[HSE06] Li₃Te₄NbO₁₂ (P1): calculated band-gap energy = 4.17 eV
[r2SCAN] Si₇C₆Ge (Cm), at 4 gigapascals: calculated band-gap energy = 0.00 eV
[WC+SOC] bcc ruthenium: calculated band-gap energy = 0.00 eV; vs expt.: Ru (hexagonal, P63/mmc): band gap 0 eV (a metal, no gap)
[PBE0@PBE] KLiHfN₂ (P4̄m2): calculated band-gap energy = 3.42 eV
[PBEsol] GeSiO4 (Cmmm): calculated band-gap energy = 2.65 eV
[B3LYP] galena (lead sulfide) (Fm3̄m): calculated band-gap energy = 1.13 eV; vs expt.: band gap 0.42 eV (300 K)
[PBE] MgZnTe₂ (R3m), under uniaxial strain of -1% in the [112̄0] direction: calculated band-gap energy = 1.38 eV
[PBE] ZrTi₂ (P6/mmm), (0001) plane strained biaxially by +0.5%: calculated band-gap energy = 0.00 eV
[HSE06] SrPbTi2O6 (Amm2): calculated band-gap energy = 3.59 eV; vs expt.: Pb0.5Sr0.5TiO3 (alloy): optical gap 3.55 eV (film)
[PBE0@PBE] SnPtSe₄, freestanding sheet, in-plane uniaxial ε = -1.2%, ⊥ shortest lattice translation: calculated band-gap energy = 2.21 eV
[GW (G₀W₀@PBE)] alpha-quartz germanium dioxide: calculated band-gap energy = 5.97 eV; vs expt.: band gap 6.6 eV (hexagonal, quartz type)
[PBE] BiTe (bismuth monotelluride) (Fm3̄m), under biaxial strain of +1.5% in the (110) plane, other dimensions fixed: calculated band-gap energy = 0.00 eV
[HSE06@PBE] Cs3La3Si2Br4 (Cc), on the lattice of Cs3La3Si2I4: calculated band-gap energy = 1.13 eV
[r2SCAN] RuWTi₂O₈ (Cm): calculated band-gap energy = 0.24 eV
[PBE0@PBE] Ga₄Al₂PAs₅ (Cm), (100) plane strained biaxially by +1.5%: calculated band-gap energy = 2.11 eV
[HSE06@PBE] InZnSiN3 (Cc), -1.2% biaxial strain in the (001) plane: calculated band-gap energy = 2.89 eV
[PBE] GdGa₃O₆ (Cm), under biaxial strain of +3.6% in the (001) plane, other dimensions fixed: calculated band-gap energy = 1.40 eV
[HSE06@PBE] cassiterite (tin dioxide), (001) plane strained biaxially by +3%: calculated band-gap energy = 2.46 eV; vs expt.: unstrained SnO2 (rutile, P42/mnm): band gap 3.8 eV (powder, UV-vis-NIR diffuse reflectance)
[PBEsol] BaAg₂Se₂ (I4/mmm): calculated band-gap energy = 0.50 eV
[HSE06@PBE] MgZnS₂ (P3m1): calculated band-gap energy = 3.47 eV
[PBE] TiRuTe (F4̄3m), under biaxial strain of +4.5% in the (111) plane, other dimensions fixed: calculated band-gap energy = 0.51 eV
[HSE03] MnCoC₂O₆ (R3̄) (remark: doubtful: the step to a band edge, which was taken from another method's bands, may not hold here): calculated band-gap energy = 3.60 eV
[HSE06@PBE] wurtzite magnesium oxide (P6₃mc), under uniaxial strain of -0.8% in the [112̄0] direction: calculated band-gap energy = 5.11 eV; vs expt.: unstrained MgO (Fm-3m): band gap 7.77 eV (reflectance)
[GW (G₀W₀@PBE)] β-cristobalite silica (Fd3̄m): calculated band-gap energy = 8.49 eV; vs expt.: SiO2 (phase not stated): band gap 9.0 eV (indirect)
[HSE06] titanium dioxide (anatase), at 4 gigapascals: calculated band-gap energy = 3.58 eV; vs expt.: TiO2 (anatase, I41/amd) at ambient pressure: band gap 3.2 eV (bulk value)
[PBEsol] rock salt scandium monoselenide, +2.4% [111] uniaxial strain, lateral dimensions fixed: calculated band-gap energy = 0.00 eV
[PBE0] tiemannite (mercury selenide), (111) plane strained biaxially by -1.2%: calculated band-gap energy = 0.00 eV; vs expt.: unstrained HgSe (F-43m): band gap 0.0 eV (zero-gap material)
[PW91] Pd4Ni3 (R-3m), spins ferromagnetic: calculated band-gap energy = 0.00 eV
[HSE06] NbN (I41md): calculated band-gap energy = 0.81 eV; vs expt.: NbN (Fm-3m): band gap 0 eV (a metal, no gap)
[HSE06@PBE] Ba₂SrZr₃O₉ (P3̄m1): calculated band-gap energy = 5.03 eV
[GW (G₀W₀@PBE)] Mo2SeTe3 (P3m1) (remark: doubtful): calculated band-gap energy = 0.96 eV
[LDA] Cd₂SSe (P3m1), under uniaxial strain of +1% in the [0001] direction: calculated band-gap energy = 0.56 eV